DFT results

GFN1-xTB (tight binding) predicts that SiSn (F-43m) has a bulk modulus of 64 GPa.
PET-MAD-S 1.6 (machine-learned potential) predicts that Ge5SnN8 (Pm) has a bulk modulus of 158 GPa.
MACE-MPA-0 (machine-learned potential) gives RuCoAl2 (P4/mmm) a bulk modulus of 185 GPa.
MACE-MPA-0 (machine-learned potential) predicts that Ga2AlSbAs2 (P3m1) has a bulk modulus of 55 GPa.
rev-vdW-DF2 predicts that WC-type NbN has a bulk modulus of 320 GPa. Experimentally, NbN (hexagonal epsilon-NbN, P63/mmc) has a bulk modulus of 373.3 GPa (ceramic, 300 K, ultrasonic interferometry).
MACE-MPA-0 (machine-learned potential) predicts that Mg2YNbO6 (Cc) has a bulk modulus of 98 GPa.
PBEsol predicts that Ba2OsAlO6 (Fm-3m) (remark: not the ground state) has a bulk modulus of 173 GPa.
PBE predicts that Hg4SeTe3 (P-4m2) has a bulk modulus of 36 GPa.
revPBE gives rock-salt LiCl a bulk modulus of 28 GPa. Experimentally, it has a bulk modulus of 29.8 GPa (rocksalt, 293 K).
MACE-MPA-0+D3(BJ) (machine-learned potential) gives AlBNAs (P-6m2) (remark: doubtful: it relaxed to a cell whose proportions differ from the given one's by over 8%) a bulk modulus of 137 GPa.
PET-MAD-S 1.6 (machine-learned potential) gives ZnRuP2 (R3m) a bulk modulus of 97 GPa.
PBEsol gives Rh (Fm-3m) a bulk modulus of 297 GPa. In experiments on it, the bulk modulus is 269 GPa.
PBEsol gives Heusler TiRu2Al (Fm-3m) a bulk modulus of 229 GPa.
PBE gives InAlO3 (R3c) a bulk modulus of 168 GPa.
PET-MAD-S 1.6 (machine-learned potential) gives HfZrB2 (Pmc21) a bulk modulus of 156 GPa.
PBE gives YHF2 (P4/mmm) a bulk modulus of 56 GPa.
MACE-MPA-0 (machine-learned potential) predicts that KScZr2O6 (Amm2) has a bulk modulus of 121 GPa.
SevenNet-l3i5 (machine-learned potential) predicts that SnGe2O6 (C2) has a bulk modulus of 30 GPa.
r2SCAN gives Al3As2Sb (I-4m2) a bulk modulus of 69 GPa.
MACE-MPA-0 (machine-learned potential) predicts that Li4WO4 (I4/mmm) has a bulk modulus of 93 GPa.
PET-OMAD-S (machine-learned potential) predicts that BaScAg2Sb4 (P4mm) has a bulk modulus of 55 GPa.
PET-OMat-S (machine-learned potential) predicts that LiMnAs (P4/nmm) has a bulk modulus of 64 GPa.
PBEsol gives Ga2AlAs3 (Imm2) a bulk modulus of 70 GPa.
PET-OMat-S (machine-learned potential) predicts that TaCr5N6 (P-6m2) has a bulk modulus of 349 GPa.
PBE predicts that LiZnSbS4 (I-4) (P = 0.5 GPa) has a bulk modulus of 25 GPa.
MACE-MPA-0 (machine-learned potential) gives Ge7Sn (Cm) a bulk modulus of 67 GPa.
PBE predicts that TlSbTe2 (R-3m) has a bulk modulus of 30 GPa.
LDA predicts that Sn (P6_3/mmc) has a bulk modulus of 46 GPa. As measured, Sn (I41/amd) has a bulk modulus of 58.2 GPa (cast).
PBEsol predicts that CsCl-type CdLa (Pm-3m) has a bulk modulus of 50 GPa.
MACE-MPA-0 (machine-learned potential) gives PdNi3Si8 (Cmmm) a bulk modulus of 148 GPa.
CHGNet 0.3.0 (machine-learned potential) predicts that VWO5 (Pmn2_1) has a bulk modulus of 115 GPa.
MACE-MPA-0 (machine-learned potential) gives SnSrHf2O6 (P4/mmm) a bulk modulus of 167 GPa.